Simulation summary

According to PET-OMat-S (machine-learned potential), TiMoCoAl (F-43m) (remark: without LO-TO splitting) has a highest phonon wavenumber at q = 0 (without LO–TO splitting) of 327 cm⁻¹.

According to DFT-PBEsol, wurtzite lithium bromide (-4.5% uniaxial deformation along [1-100]) (remark: without LO-TO splitting) has a highest phonon wavenumber at q = 0 (without LO–TO splitting) of 344 cm⁻¹. Experiment gives LiBr (Fm-3m) a highest zone-centre phonon of 171 cm⁻¹ (film, 295 K, far-infrared transmission minimum).

According to DFT (LDA), SrCaHf<sub>2</sub>O<sub>6</sub> (#121) (remark: without LO-TO splitting) has a highest phonon wavenumber at q = 0 (without LO–TO splitting) of 844 cm⁻¹.

At the DFT-PBE level, Pb2SnTiO6 (R3m) (+1% biaxial strain in the (0001) plane) (remark: without LO-TO splitting) shows a highest phonon wavenumber at q = 0 (without LO–TO splitting) of 722 cm⁻¹.

At the SevenNet-0 (machine-learned potential) level, Sc<sub>2</sub>GaAl<sub>2</sub>P<sub>5</sub> (#44) (remark: without LO-TO splitting) shows a highest phonon wavenumber at q = 0 (without LO–TO splitting) of 382 cm⁻¹.

According to PET-OMat-S (machine-learned potential), ReMoO<sub>6</sub> (#123) (remark: without LO-TO splitting) has a highest phonon wavenumber at q = 0 (without LO–TO splitting) of 724 cm⁻¹.

According to DFT-PBEsol, SrZn<sub>2</sub>PAs (#156) (remark: without LO-TO splitting) has a highest phonon wavenumber at q = 0 (without LO–TO splitting) of 260 cm⁻¹.

According to PET-OMat-S (machine-learned potential), orthorhombic palladium monogermanide (remark: without LO-TO splitting) has a highest phonon wavenumber at q = 0 (without LO–TO splitting) of 226 cm⁻¹.

At the PET-OMAD-S+D3(BJ) (machine-learned potential) level, the lead cadmium iodide PbCdI4 (P3m1, trigonal) (+3.6% biaxial strain in the (0001) plane) (remark: without LO-TO splitting) shows a highest phonon wavenumber at q = 0 (without LO–TO splitting) of 129 cm⁻¹.

At the DFT-PBE level, a sheet of WMoS2Se2 (remark: without LO-TO splitting) shows a highest phonon wavenumber at q = 0 (without LO–TO splitting) of 421 cm⁻¹.

At the GFN1-xTB (tight binding) level, Al<sub>4</sub>AsP<sub>3</sub> (#215) (+0.75% (111) biaxial strain) (remark: without LO-TO splitting) shows a highest phonon wavenumber at q = 0 (without LO–TO splitting) of 376 cm⁻¹.

According to DFT-r2SCAN, CsHgSb (#194) (remark: without LO-TO splitting) has a highest phonon wavenumber at q = 0 (without LO–TO splitting) of 117 cm⁻¹.

According to PET-OMAD-S (machine-learned potential), Hg<sub>3</sub>S<sub>2</sub>Te (#119) (remark: without LO-TO splitting) has a highest phonon wavenumber at q = 0 (without LO–TO splitting) of 242 cm⁻¹.

At the PET-MAD-S 1.6+D3(BJ) (machine-learned potential) level, LiAgCl2 (Pmn21) (remark: without LO-TO splitting) shows a highest phonon wavenumber at q = 0 (without LO–TO splitting) of 374 cm⁻¹.

At the PET-OMat-S (machine-learned potential) level, MgCd2ZnSe4 (I-4) (remark: without LO-TO splitting) shows a highest phonon wavenumber at q = 0 (without LO–TO splitting) of 275 cm⁻¹.

According to PET-OMat-S (machine-learned potential), Mg<sub>4</sub>MnN<sub>4</sub> (#215) (remark: without LO-TO splitting) has a highest phonon wavenumber at q = 0 (without LO–TO splitting) of 592 cm⁻¹.